DFT results

Within RPA@r²SCAN, Mo2W5 (R-3m) is found to have a ΔEf of 0.01 eV per atom. Within PET-MAD-S 1.6 (machine-learned potential), Ga7As3Sb4 (R3, No. 146) is found to have an incompressibility of 55 GPa. UFe3B2 (P6/mmm) was studied in SCAN+rVV10, where its D(E) averaged from about 0.2 eV below to about 0.2 eV above EF equals 0.469 states/eV per atom. Within MACE-MPA-0 (machine-learned potential), Zr2N2O (C2/m) (+2% biaxial strain in the (100) plane) is found to have a mean atomic volume of 12.8 A^3/atom. Within SevenNet-0 (machine-learned potential), Al2B6N5P3 (P3m1) is found to have a mean atomic volume of 9.2 A^3/atom. NpSn3 (P4/mmm, No. 123) (biaxial ε∥ = +1.5%, (100) plane) was studied in PBEsol, where its cell parameter along the c axis equals 4.602 Å, its volumetric mass density equals 10.18 g/cm3, its average nearest-neighbor distance equals 3.224 Å, its minimum first-shell coordination distance d_min of Np equals 3.224 Å, its longest Np–X distance (X = first-shell neighbor) equals 3.273 Å and its perpendicular strain ε⊥ along the (100) normal equals -1.482 %. In4SiS4 (Cc, No. 9) was studied in vdW-DF, where its theoretical Eg^dir equals 0.859 eV. Within EAM (force field), FePd4Ni4 (I4/mmm, No. 139) is found to have an incompressibility of 157 GPa. HfTi5Sn4 (P4/m, No. 83) (biaxial ε∥ = -0.75%, (001) plane) was studied in MACE-MPA-0 (machine-learned potential), where its E_strained − E_unstrained equals 1.009 meV/atom and its average in-plane stress (σxx + σyy)/2 (tensile > 0) equals -1.120 GPa. Within PBEsol, CsZrI3 (P63/mmc) is found to have a volumetric mass density of 5.295 g/cm3, an average nearest-neighbor distance of 3.136 Å, a cell parameter a of 8.449 Å, a cell parameter along the c axis of 6.137 Å and a ⟨dNN⟩ (Zr site, 8-fold coordination) of 2.981 Å. When CaSiO3 (P-1) is measured, the volume is 13.36 Å³/atom (diffraction). cubic CaSiO3 perovskite (Pm-3m, No. 221) was studied in HSE06, where its mean atomic volume equals 9.1 A^3/atom. Within HSE06, AuAlTe2 (I-42d, No. 122) is found to have a mean atomic volume of 30.0 A^3/atom. Within HSE06, Li2HgSiS3Se (Cm, No. 8) (remark: doubtful: it includes the strain energy of another functional's geometry) is found to have a ΔEf of -0.92 eV per atom. Sc6UO12 (R-3) was studied in HSE06, where its theoretical electronic band gap equals 3.96 eV. Zn2Sb2O7 (C2/m, No. 12) (under uniaxial strain of +2.4% in the [001] direction, other dimensions fixed) was studied in r2SCAN, where its me* equals 0.29 m_e. MnFe3Co2Pd4 (Pmm2) was studied in r2SCAN, where its net magnetic moment μ equals 1.85 μB per atom. Experimentally, MnS2 (Pa-3) has an ordered moment of 5 μB (for Mn, 4.2 K). MnS2 (Fmm2) was studied in rev-vdW-DF2, where its D(E) averaged from about 0.2 eV below to about 0.2 eV above EF equals 0.546 states/eV per atom, its ⟨vF⟩ equals 2.616 10⁵ m/s, its spin polarization ratio near the Fermi energy equals 89.10 % and its maximum atom-resolved spin moment equals 1.158 Bohr magnetons. Within optPBE-vdW, Nb2CoIrNi8 (P-4m2) (+0.8% uniaxial strain along [100]) is found to have a D(E) averaged from about 0.4 eV below to about 0.4 eV above EF of 1.054 states/eV per atom, a spin polarization ratio near the Fermi energy of -25.06 % and a maximum atom-resolved spin moment of 1.433 Bohr magnetons. Within PBEsol, Zr4TiMg5 (P4/mmm, No. 123) (biaxial ε∥ = -1%, (001) plane) is found to have a D(E) averaged from about 0.2 eV below to about 0.2 eV above EF of 0.682 states/eV per atom, an E_strained − E_unstrained of 0.347 meV/atom and an average in-plane stress (σxx + σyy)/2 (tensile > 0) of -0.295 GPa. RuGe2 (P4/mmm, No. 123) was studied in PBEsol, where its softest optical mode frequency at q = 0 (negative if unstable) equals 115.4 cm-1. Within HSE06, Ba2C2I (C2/c) (remark: doubtful: it includes the strain energy of another functional's geometry) is found to have a ΔEf of -0.70 eV per atom. Hf5ZrSn2Ge (Amm2, No. 38) (uniaxial [010] strain of +2.4%) was studied in PBEsol, where its D(E) averaged from about 0.2 eV below to about 0.2 eV above EF equals 0.353 states/eV per atom, its E_strained − E_unstrained equals 5.912 meV/atom and its applied uniaxial stress (σ > 0 for tension) equals 3.816 GPa. Ti3Co2Au3 (P-62m, No. 189) was studied in EAM (force field), where its mean atomic volume equals 16.2 A^3/atom. Within PBEsol, Hf3VO8 (Pm, No. 6) is found to have a ⟨dNN⟩ (Hf site, 5-fold coordination) of 2.009 Å.